Crystal & Symmetry & Case & Method & Remark & Result & lab value \\
\hline
ordered In$_{0.5}$Al$_{0.5}$Sb & R3m & lattice parameters set to GaAlSb$_2$ values & PBEsol & - & mean nearest-neighbor separation 2.624 Å; avg. NN distance at the In site (4 neighbors) 2.710 Å & - \\
ordered Mg$_{0.5}$Zn$_{0.5}$O & R3m & - & PBEsol on HSE06 bands + SOC & - & 300 K electron mobility averaged over x, y and z 197.6 cm²/Vs; electron mobility in the ab plane at 300 K 196.8 cm²/Vs; 300 K electron mobility along the crystallographic c-axis 199.1 cm²/Vs; mean μ$_e$ in the strained plane at 300 K 196.8 cm²/Vs; out-of-plane electron mobility at 300 K under in-plane strain 199.1 cm²/Vs & - \\
α-Ti & P6$_3$/mmc & P = 6 GPa & r2SCAN & - & calculated E$_{gap}$ 0.0 eV & Ti (P63/mmc) at ambient pressure: band gap = 0 eV (a metal, no gap) \\
breithauptite (NiSb) & - & +3% strain applied along the [0001] axis & PBEsol & - & wavenumber of the lowest-lying optical phonon at the Brillouin zone centre (negative if imaginary) 135.8 1/cm; phonon-limited basal-plane resistivity at 300 K 8.077 uOhm cm; c-axis resistivity due to electron-phonon scattering at 300 K 9.963 uOhm cm; electron-phonon coupling strength λ 0.273; electron MFP at 300 K 11.84 nm & - \\
ordered In$_{0.5}$Ga$_{0.5}$N & R3m & - & PBEsol & - & density 6.582 g/cm3; mean nearest-neighbor separation 1.992 Å; lattice constant a 3.350 Å; lattice constant c 16.55 Å; avg. NN distance at the N site (4 neighbors) 2.060 Å & - \\
zinc blende BeSe & F$\bar{4}$3m & - & r2SCAN & - & cell volume per atom 17 A^3/atom & - \\
ordered Mg$_{0.5}$Zn$_{0.5}$Se & P3m1 & - & revPBE & - & formation energy -0.9 eV atom⁻¹ & - \\
zinc blende CdTe & F$\bar{4}$3m & under biaxial strain of +1.5% in the (111) plane & PBEsol & without LO-TO splitting & highest optical phonon frequency at Γ 139 1/cm & unstrained CdTe (F-43m): highest zone-centre phonon = 141 cm⁻¹ (Raman scattering) \\
zinc blende BAs & - & - & PBEsol & - & lattice constant a 4.778 Å; density 5.221 g/cm3; mean nearest-neighbor separation 2.069 Å & a = 4.777 Å, density = 5.22 g/cm³ \\
CsNaI2 & P4/mmm & - & PBEsol & - & Θ$_D$ (elastic) 111.7 K & - \\
TaP$_2$ & P6/mmm & - & LDA & - & electronic density of states near the Fermi level (within about 0.2 eV) 0.625 states/eV per atom; average v$_F$ 7.058 10⁵ m/s; direction-averaged ω$_p$ 9.379 eV; ab-plane unscreened plasma frequency 9.148 eV; c-axis unscreened plasma energy 9.827 eV; orientation-averaged ρλ product 5.349 10⁻¹⁶ Ω m² & - \\
MoTiN & P3m1 & - & PET-OMat-S (machine-learned potential) & - & cell volume per atom 12 A^3/atom & - \\
GeC & R$\bar{3}$m & under biaxial strain of -1.2% in the (0001) plane & MACE-MPA-0 (machine-learned potential) & - & E$_{strain}$ 4.682 meV atom⁻¹; mean biaxial stress (tension positive) -4.964 GPa & - \\
ZrHfCAs & P3m1 & - & r2SCAN & - & bulk resistivity at room temperature 110 uOhm cm & - \\
GaYN$_2$ & P$\bar{4}$m2 & under biaxial strain of -2% in the (001) plane & r2SCAN & - & calculated E$_g$^dir 2.222 eV & - \\
CsCl-type SiRu & - & - & PBEsol & - & bulk resistivity at room temperature 4 uOhm cm & - \\
InCuAg$_2$ & P$\bar{6}$m2 & - & r2SCAN & - & electronic density of states near the Fermi level (within about 0.2 eV) 0.257 states/eV per atom; average v$_F$ 11.07 10⁵ m/s; direction-averaged ω$_p$ 7.587 eV; ab-plane unscreened plasma frequency 7.294 eV; c-axis unscreened plasma energy 8.142 eV; orientation-averaged ρλ product 10.62 10⁻¹⁶ Ω m² & - \\
BiLi$_3$ & Fm$\bar{3}$m & lattice parameters set to Li$_3$Sb values & GW (G₀W₀@PBE) & - & calculated E$_{gap}$ 1.0 eV & unstrained BiLi3 (Fm-3m): band gap = 0.7 eV (thermal gap) \\
Al$_2$Mo$_3$Ti$_3$ & R32 & - & PBEsol & doubtful & bulk resistivity at room temperature 204 uOhm cm & - \\
WSiN$_2$ & P3m1 & - & PET-OMAD-S (machine-learned potential) & - & Hill shear modulus 136.1 GPa; Hill Young's modulus E$_H$ 350.1 GPa; elastic stiffness c11 494.4 GPa; elastic stiffness c12 226.7 GPa; elastic stiffness c13 139.0 GPa; elastic stiffness c33 467.4 GPa & - \\
CaMg2Sb2 & P-3m1 & +1% biaxial strain in the (0001) plane & HSE06 & - & calculated E$_g$^dir 1.800 eV & - \\
fluorite CaF$_2$ & - & P = 2 GPa & r2SCAN & - & calculated E$_g$^dir 8.335 eV & CaF2 (Fm-3m) at ambient pressure: smallest direct gap = 12.1 eV (far-UV reflectance) \\
tetragonal TiPbO$_3$ & P4mm & under biaxial strain of +2.4% in the (001) plane & SevenNet-0 (machine-learned potential) & doubtful: it relaxed to a cell whose proportions differ from the given one's by over 8% & E$_{strain}$ 6.320 meV atom⁻¹; mean biaxial stress (tension positive) 2.816 GPa & - \\
WHfTaC$_3$ & I4mm & - & PET-OMAD-S (machine-learned potential) & - & formation energy -0.5 eV atom⁻¹ & - \\